| Compound | Space group | Theory | Remark | Result | expt. |
|---|---|---|---|---|---|
| 1T-SnSe2 | P-3m1 | HSE06+D3 | - | V/N 24.6 A^3/atom | volume 25.73 Å³/atom (diffraction) |
| MgAg<sub>2</sub>GeO<sub>4</sub>(1 2 3) slab | I-4 | r²SCAN | may be polar | surface energy σ 1.05 J/m² | - |
| Y<sub>2</sub>SrO<sub>4</sub> | Cmcm | r²SCAN | - | κ<sub>L</sub> along a at 300 K (BTE, r2SCAN) 11.31 W/(m K); r2SCAN lattice thermal conductivity κ<sub>L</sub> in the b direction at 300 K from the phonon Boltzmann equation 7.44 W/(m K); lattice thermal conductivity along the c axis at 300 K (BTE, r2SCAN) 6.11 W/(m K); κ-weighted median phonon MFP (r2SCAN, BTE, 300 K) 25.6 nm; isotropic average of the lattice thermal conductivity tensor at 300 K without isotopic disorder (phonon Boltzmann equation, r2SCAN meta-GGA) 8.30 W/(m K); four-phonon contribution to the total scattering rate of heat-carrying phonons at 300 K (BTE, r2SCAN) 10.3 % | Y2SrO4 (Pnma): thermal conductivity 7.6 W/(m K) (polycrystal, 99% dense, 300 K, laser flash with DSC heat capacity) |
| Hf4Se | P2/c | r²SCAN | - | V/N 22.6 A^3/atom | - |
| AlPt<sub>2</sub> | Pmma | r²SCAN | - | net spin moment 0.00 μ_B/atom | - |
| TbAl2 | Fd-3m | r²SCAN | - | heat of formation -0.59 eV atom⁻¹ | - |
| PrRhIn | P-62m | Meep, on r²SCAN | - | dense L/S contrast of the mask 94.2 %; mask ΔBF between two pitches 9.3 nm | - |
| ordered ZnSn<sub>0.5</sub>Ge<sub>0.5</sub>N<sub>2</sub> | Pc | r²SCAN | - | V/N 12.4 A^3/atom | - |
| In<sub>2</sub>Li<sub>2</sub>SiS<sub>6</sub>(0 1 0) slab | Cc | r²SCAN+rVV10 | - | surface energy σ 0.55 J/m² | - |
| Ra<sub>4</sub>OF<sub>6</sub> | P4<sub>2</sub>/nmc | r²SCAN | - | heat of formation -3.76 eV atom⁻¹ | - |
| BaP8 | P-1 | strained cells' levels (r²SCAN, without spin-orbit coupling) | - | valence-band deformation potential 0.8 eV | - |
| Cs2PtI4 | P4/mmm | r²SCAN+rVV10 | - | heat of formation -1.07 eV atom⁻¹ | - |